First-principles data

| Compound | Space group | Case | Method | Remark | Computed VBM–CBM gap [eV] | measured |
|---|---|---|---|---|---|---|
| Fe₅Ni(010) slab | No. 65 | 7.8 Å thick film | DFT (PBE) | - | 0.00 | - |
| Br₂Pb | No. 64 | isolated sheet, 2 monolayers | rev-vdW-DF2 | - | 2.59 | bulk Br2Pb (Pnma): optical gap 3.97 eV (8 K, polarized reflectance) |
| MgPb | - | (100) thin film, approximately 11 Å thick, indexed in the ordered unit cell, with In on the outermost Mg sites | WC | - | 0.00 | - |
| In₂O₇Si₂ | No. 12 | - | HSEsol | - | 4.86 | - |
| ordered MoS₁.₅Te₀.₅ | - | isolated sheet | DFT-LDA | - | 1.38 | - |
| H₂Mg₄O₅ | No. 164 | - | HSE06@PBE | - | 6.24 | - |
| O₆PbSrTi₂ | No. 123 | - | PBEsol+U | - | 2.19 | Pb0.5Sr0.5TiO3 (alloy): optical gap 3.55 eV (film) |
| GaPRu₂(100) slab | No. 4 | 4.7 Å thick film | DFT (PBEsol) | doubtful: the gap is so narrow that the bands may be crossed or inverted | 0.04 | - |
| CCl₂N₂Sr₂(010) slab | No. 12 | 4.2 Å thick film | HSE06@PBE | - | 4.31 | - |
| S₂V | No. 166 | - | DFT-LDA | - | 0.00 | - |
| rhombohedral perovskite AlLaO₃ | - | - | GW (G0W0 from PBE) | - | 5.66 | band gap 5.6 eV (single crystal, optical measurement) |
| BiPt₂SbY₂(112̄0) slab | No. 160 | 7.1 Å thick film | DFT (PBE) | - | 0.00 | - |